Simulation summary

Mg3BeN2O [P4/mmm, No. 123] was studied in AM05, where its mean atomic volume equals 10.2 Å3/atom.
SrMgAgSi2 [I-4m2] was studied in PET-OMat-S (machine-learned potential) (remark: without LO-TO splitting), where its highest phonon wavenumber at q = 0 (without LO–TO splitting) equals 407 cm^-1.
Within LDA, TiPb [Cmcm, No. 63] is found to have a DOS near EF (about ±0.2 eV) of 0.740 states/eV per atom and a ⟨vF⟩ of 2.110 10⁵ m/s.
CdHg3O4 [Pm] (+1% biaxial strain in the (010) plane) was studied in PET-MAD-S 1.6+D3(BJ) (machine-learned potential), where its ΔE vs. the undeformed cell equals 1.342 meV/atom and its mean in-plane stress (negative in compression) equals 1.337 GPa.
VSe [P63/mmc, No. 194] (-0.8% biaxial strain in the (0001) plane) was studied in LDA (remark: not the ground state), where its net magnetization equals 0.87 μ_B/atom.
Within HISS, Hg3Zn2S4Te [R3m] is found to have a computed energy gap of 0.85 eV.
Ti4CoP [I422] was studied in GGA-PBEsol (remark: doubtful), where its resistivity ρ at 300 K equals 180.6 μΩ cm.
Fe2Ni3Pd [P4/mmm, No. 123] was studied in HSE06 (remark: doubtful: it relaxed to a cell whose proportions differ from the given one's by over 8%), where its formation enthalpy equals -0.20 eV/atom.
Within PBEsol on HSE06 bands+SOC, MgZnSSe [R3m, No. 160] (remark: doubtful) is found to have an orientation-averaged electron mobility at 300 K of 423.4 cm²/(V s), a mobility of electrons within the basal plane at T = 300 K of 443.6 cm²/(V s), a μe,∥c (300 K) of 383.0 cm²/(V s), a mean mobility of electrons parallel to the strained plane at T = 300 K of 413.3 cm²/(V s), a 300 K electron mobility, perpendicular to the plane of strain of 443.6 cm²/(V s) and a μp at 300 K (isotropic average) of 49.01 cm²/(V s).
Within DD-RSH-CAM+SOC, Ca6SeTe2S3 [C2, No. 5] is found to have a computed energy gap of 2.92 eV.
Ti6IrSb [Pm-3, No. 200] was studied in optB88-vdW, where its transverse sound velocity vt of the polycrystalline aggregate equals 2.131 km s⁻¹ and its Debye temperature (elastic) equals 280.7 K.
Within HSE06, L11-ordered AuCu is found to have a DOS near EF (about ±0.2 eV) of 0.231 states/eV per atom and a ⟨vF⟩ of 14.14 10⁵ m/s.
Within r²SCAN, Zr4PtCu [Cmmm, No. 65] (remark: without LO-TO splitting) is found to have a highest phonon wavenumber at q = 0 (without LO–TO splitting) of 218 cm^-1.
Sb2S3 [P-3m1, No. 164] was studied in r²SCAN+D3(BJ), where its mean atomic volume equals 24.5 Å3/atom. Measurements on Sb2S3 (Pnma) find a volume of 24.16 Å³/atom (diffraction).
Cd3Zn3S2Te4 [Cm, No. 8] (+0.5% biaxial strain in the (001) plane) was studied in GGA-PBEsol (remark: doubtful: the gap is so narrow that the bands may be crossed or inverted), where its computed energy gap equals 0.13 eV.
Within r²SCAN, Cu2In4SbPTe4 [C222] (remark: without LO-TO splitting) is found to have a highest phonon wavenumber at q = 0 (without LO–TO splitting) of 295 cm^-1.
Within r²SCAN, BaRaCaSO6 [F-43m, No. 216] is found to have a mean atomic volume of 13.3 Å3/atom.
Within SCAN+rVV10, AuSn2Sb [R-3m, No. 166] is found to have a mean atomic volume of 25.0 Å3/atom.
Within r²SCAN, TiWN2 [P-6m2, No. 187] is found to have a DOS near EF (about ±0.2 eV) of 0.405 states/eV per atom and a ⟨vF⟩ of 5.617 10⁵ m/s.
Within HSE06, PtAu2 [C2/m, No. 12] is found to have a mean atomic volume of 16.7 Å3/atom.
Within HSE06, CuSnSbTe [R3m, No. 160] (remark: without LO-TO splitting) is found to have a highest phonon wavenumber at q = 0 (without LO–TO splitting) of 208 cm^-1.
Within SevenNet-0+D3(BJ) (machine-learned potential), TiSnPtS6 [R3] (+1.2% biaxial strain in the (0001) plane) (remark: doubtful: it relaxed to a cell whose proportions differ from the given one's by over 8%) is found to have a mean atomic volume of 19.2 Å3/atom.
Ge6SSe4Te [P3m1] was studied in LDA (remark: doubtful: the gap is so narrow that the bands may be inverted), where its CBM effective mass equals 0.13 m_0.
Within AM05, Rb2Li2MgZnSe4 [C222, No. 21] is found to have a relative permittivity εr (electronic contribution, averaged over directions) of 4.598 and an isotropically averaged refractive index n(λ → ∞) of 2.144.